DFT results

CsCl-type HgMn (space group Pm-3m)
functional: SCAN
remark: doubtful: it includes the strain energy of another functional's geometry
formation enthalpy: 0.05 eV/atom
observed: formation enthalpy -1 kcal/mol, or -0.0217 eV/atom

hexagonal TaInSe2 (space group P-6m2)
functional: PW91
formation enthalpy: -0.65 eV/atom

hexagonal LiNi6Al6 (space group P6/mmm)
functional: PBE
formation enthalpy: -0.52 eV/atom

PtIrSi (space group F-43m)
functional: LDA
remark: doubtful: it includes the strain energy of another functional's geometry
formation enthalpy: -0.63 eV/atom

Heusler TiCo2Sn (space group Fm-3m)
functional: PBEsol
formation enthalpy: -0.43 eV/atom
observed: formation enthalpy -154 kJ/mol (powder, 298 K, high-temperature direct synthesis calorimetry)

EuNb2O6 (space group P4/mmm)
functional: MACE-MPA-0 (machine-learned potential)
formation enthalpy: -2.93 eV/atom

CuAu-ordered copper indium diselenide
functional: MACE-MPA-0+D3(BJ) (machine-learned potential)
formation enthalpy: -0.41 eV/atom
observed: CuInSe2 (I-42d): formation enthalpy -200 kJ/mol

hexagonal ordered W0.5Mo0.5S2 (space group P-6m2)
functional: PET-OMAD-S (machine-learned potential)
remark: doubtful: it includes the strain energy of another functional's geometry
formation enthalpy: -0.94 eV/atom

tetragonal FeNiO2 (space group P4/mmm)
functional: r2SCAN+rVV10
remark: doubtful: it includes the strain energy of another functional's geometry
formation enthalpy: -1.20 eV/atom

TaWTe4, atomically thin sheet
functional: LDA
remark: doubtful: it includes the strain energy of another functional's geometry
formation enthalpy: -0.08 eV/atom

rhombohedral Sm2Co6NiSi4 (space group R-3m)
functional: PBE
formation enthalpy: -0.18 eV/atom

Ti3NbN4 (space group P4/mmm)
functional: PBE
formation enthalpy: -1.55 eV/atom

NiVO3 (space group Cmcm)
functional: PBEsol
remark: doubtful
formation enthalpy: -1.71 eV/atom

tetragonal RhCoAl2 (space group P4/mmm)
functional: PBEsol
formation enthalpy: -0.83 eV/atom

rhombohedral TiCd (space group R-3m)
functional: SCAN
remark: doubtful: it includes the strain energy of another functional's geometry
formation enthalpy: 0.05 eV/atom

GeBi2Se2Te2, atomically thin sheet
functional: rev-vdW-DF2
remark: doubtful: it includes the strain energy of another functional's geometry
formation enthalpy: -0.22 eV/atom

Ti7NiSi8 (space group Pm)
functional: LDA
remark: doubtful: it includes the strain energy of another functional's geometry
formation enthalpy: -0.69 eV/atom

tetragonal HfTi2N3 (space group I4/mmm)
functional: PET-OMat-S (machine-learned potential)
formation enthalpy: -1.78 eV/atom

monoclinic CoPt2NiSi4 (space group Pm)
functional: MACE-MPA-0 (machine-learned potential)
formation enthalpy: -0.60 eV/atom

MgZnTe2 (space group P3m1)
functional: PBE
formation enthalpy: -0.65 eV/atom

orthorhombic BiAs3Se2Te4 (space group Imm2)
functional: PBE
remark: doubtful: it includes the strain energy of another functional's geometry
formation enthalpy: 0.07 eV/atom

ferroelectric LiNbO3 (space group R3c)
functional: SevenNet-0 (machine-learned potential)
formation enthalpy: -2.51 eV/atom
observed: formation enthalpy -1342 kJ/mol (rhombohedral, powder, 298 K, oxide melt solution calorimetry with thermochemical cycle)

CdSnO2 (space group P4mm)
functional: LDA
remark: doubtful: it includes the strain energy of another functional's geometry
formation enthalpy: -1.17 eV/atom

tetragonal La2PbSnO6 (space group P4/mmm)
functional: LDA
remark: doubtful: it includes the strain energy of another functional's geometry
formation enthalpy: -2.04 eV/atom

CuSnO2 (space group P4mm)
functional: PBE
remark: doubtful: it includes the strain energy of another functional's geometry
formation enthalpy: -0.79 eV/atom

Al3NbC4 (space group Cmmm)
functional: PBE
formation enthalpy: 0.20 eV/atom

tetragonal LiAsSe2 (space group P4/mmm)
functional: PBE+D3
formation enthalpy: -0.52 eV/atom

GaB3SbN3 (space group R3m)
functional: PET-OMat-S (machine-learned potential)
formation enthalpy: -0.43 eV/atom

monoclinic ordered InP0.5As0.5 (space group Cm)
functional: PET-OMat-S (machine-learned potential)
formation enthalpy: -0.23 eV/atom

BaSrMoWO8 (space group I-4)
functional: PBEsol
formation enthalpy: -2.64 eV/atom

Cs4PtNiH4 (space group P4/mmm)
functional: MACE-MPA-0 (machine-learned potential)
formation enthalpy: -0.17 eV/atom

monoclinic Pt2PdNiSi4 (space group Pm)
functional: LDA
remark: doubtful: it includes the strain energy of another functional's geometry
formation enthalpy: -0.63 eV/atom